First-principles data

Calculations on Sr2CaPbTe4 (P2/m) (+1.5% uniaxial strain along [001]) with LAK yield a calculated band gap of 2.6 eV.
With PBE0, we obtain for SrC2-I a calculated band gap of 3.6 eV.
With PBEsol, we obtain for RbLiZnO2 (I-4m2) a calculated band gap of 2.3 eV.
With HSEsol, we obtain for Zr6AlGa2N3 (C2/m) a calculated band gap of 0.0 eV.
Calculations on TiV2Sb (P42/mmc) with rev-vdW-DF2 yield a calculated band gap of 0.0 eV.
Calculations on SeICl (P1) with DD-RSH-CAM yield a calculated band gap of 2.3 eV.
With PBEsol, we obtain for Ba4Se2STe (Pmmm) a calculated band gap of 1.6 eV.
With GW (G0W0 from HSE06), we obtain for In2GaAlP4 (Pmm2) (lattice fixed to that of In2GaAlAs4) a calculated band gap of 1.6 eV. Experiment gives unstrained Al0.25Ga0.25In0.5P (alloy, F-43m) a band gap of 2.25 eV (disordered alloy, at direct-indirect crossover composition).
Calculations on Sr4Sb2O (I4mm) ((001) biaxial strain, ε = +1.2%) with DD-RSH-CAM yield a calculated band gap of 1.8 eV.
With PBEsol+D3(BJ), we obtain for Ga2AlNP2 (I-4m2) ((001) biaxial strain, ε = -2.4%) a calculated band gap of 0.4 eV.
Calculations on Ag2GaBSe2S2 (C2) with r2SCAN yield a calculated band gap of 1.7 eV.
With HSE06, we obtain for BaNb2O6 (C2/m) a calculated band gap of 5.0 eV. Experiment gives BaNb2O6 (C2221) a band gap of 3.84 eV (powder, diffuse reflectance).
Calculations on Ir2GeSb (Pmc21) with HISS+SOC yield a calculated band gap of 0.0 eV.
Calculations on MgHgS2 (R-3m) with HSE06 yield a calculated band gap of 2.6 eV.
With HSE06, we obtain for BaO (P63/mmc) a calculated band gap of 3.5 eV. Experimentally, BaO (rocksalt, Fm-3m) has a band gap of 4.0 eV.
Calculations on NaGaSi (P63/mmc) with LDA yield a calculated band gap of 0.3 eV.
With HSE06, we obtain for ZnSnCl6 (R-3) a calculated band gap of 3.2 eV.
With GW (G0W0 from PBEsol), we obtain for InGa5P4As2 (P3m1) a calculated band gap of 1.1 eV.
Calculations on Cs2PdClBr3 (Amm2) with evGW@r2SCAN yield a calculated band gap of 4.9 eV.
Calculations on MgAu2ZnSn (P3m1) with r2SCAN yield a calculated band gap of 0.0 eV.
Calculations on Cs2TlCl3 (Immm) with SCAN0 yield a calculated band gap of 5.9 eV.
With DD-r2SCANH, we obtain for ZrHf2SSe5 (P3m1) a calculated band gap of 1.2 eV.
With r2SCAN, we obtain for MnC2N2SeS (Cm) (remark: not the ground state) a calculated band gap of 1.7 eV.
Calculations on RbSnP (R3m) (lattice fixed to that of KSnP) with HLE17 yield a calculated band gap of 1.3 eV.